Calculated properties

- Ca<sub>4</sub>AsSe<sub>2</sub>Cl in I4/mmm: DFT (PBEsol) (remark: doubtful) directionally averaged hole effective mass (harmonic mean) 0.509 m0
- Cd<sub>3</sub>STe<sub>2</sub> in Imm2, (001)-plane biaxial strain: -1%: SOGGA calculated E<sub>g</sub> 0.51 eV
- CoCuAl2 in Cmme: DFT (r2SCAN) electronic density of states near the Fermi level (within about 0.2 eV) 0.105 states/eV per atom
- IrSi in P2<sub>1</sub>/c: PET-OMat-S (machine-learned potential) enthalpy of formation -0.63 eV atom⁻¹; vs lab value: IrSi (Pnma): formation enthalpy = -127.6 kJ/mol (powder, high-temperature mixing calorimetry)
- Cu<sub>2</sub>B<sub>2</sub>SSe<sub>3</sub> in Pc: DFT (r2SCAN) average volume per atom 16.1 Å3/atom
- CsAgZnSe<sub>2</sub> in Cmme: vdW-DF3-opt1 (remark: doubtful: it includes the strain energy of another functional's geometry) enthalpy of formation -0.73 eV atom⁻¹
- C14H10As4 in P-1: revPBE0 calculated minimum direct band gap 2.348 eV
- MgAu2Ga in Fm-3m: revTPSS (remark: doubtful) avg. Fermi velocity v<sub>F</sub> 11.23 10⁵ m/s
- CO<sub>2</sub> in P4<sub>2</sub>/mnm, 2 GPa: rev-vdW-DF2 (remark: doubtful) directionally averaged hole effective mass (harmonic mean) 2.429 m0
- Cs4MgCdSn2 in C2/m, C2/m order with 100% unlike pairs: DFT (r2SCAN) average volume per atom 47.2 Å3/atom
- BaAl<sub>2</sub>TiO<sub>6</sub> in R-3: DFT (r2SCAN) onset energy of strong light absorption (abs. coeff. 10/μm) 4.040 eV, reflectivity at 589 nm 10.43 %, 589 nm refractive index 1.954, extinction coefficient k at 589 nm 0.000, 193 nm refractive index 2.174, extinction coefficient k at 193 nm 0.409
- MnCoZrSi<sub>2</sub> in I-4m2: optB86b-vdW+SOC electronic density of states near the Fermi level (within about 0.2 eV) 0.987 states/eV per atom, max. atomic spin moment m<sub>s</sub> 1.365 μ_B, largest orbital moment magnitude on any atom 0.021 μ_B